DFT results

PBEsol predicts that zinc tungsten oxide [I41/a, no. 88] has a cell volume per atom of 10.9 Å³/atom. Experimentally, ZnWO4 (P2/c) has a volume of 11.07 Å³/atom (293 K, diffraction).
PET-MAD-S 1.6 (machine-learned potential) gives ordered In0.25Al0.75As [P-43m, no. 215] ([001] axis strained uniaxially by -1.6%) a cell volume per atom of 24.1 Å³/atom.
r²SCAN predicts that CaPtSiGe2 [I4mm] (-1.2% biaxial strain in the (110) plane) has a cell volume per atom of 18.8 Å³/atom.
r2SCAN+D3(BJ) gives GaIn5Se3S3 [P3m1, no. 156] a cell volume per atom of 27.1 Å³/atom.
HSE06 gives SnNi4Ag [F-43m, no. 216] a cell volume per atom of 13.1 Å³/atom.
r²SCAN gives Zn2Hg2BeSe5 [I-4m2, no. 119] a cell volume per atom of 24.0 Å³/atom.
rVV10 predicts that As4TeSe3Cl4 [P1, no. 1] has a cell volume per atom of 26.2 Å³/atom.
PBEsol predicts that CdBeSeTe [Pmm2, no. 25] (under biaxial strain of +1% in the (100) plane) has a cell volume per atom of 25.0 Å³/atom.
r²SCAN gives TiLa2MgO6 [C2/m, no. 12] ([001] axis strained uniaxially by +1.2%) a cell volume per atom of 12.2 Å³/atom. In the lab, unstrained TiLa2MgO6 (P21/c) shows a volume of 12.10 Å³/atom (diffraction).
OFR2 gives Al6NP4As [P3m1, no. 156] a cell volume per atom of 19.0 Å³/atom.
PET-OMAD-S (machine-learned potential) gives LuAlB2O6 [R-3] a cell volume per atom of 9.6 Å³/atom.
PET-MAD-S 1.6 (machine-learned potential) predicts that Si4GeC3 [P-43m, no. 215] (under biaxial strain of -1.6% in the (001) plane) has a cell volume per atom of 12.3 Å³/atom.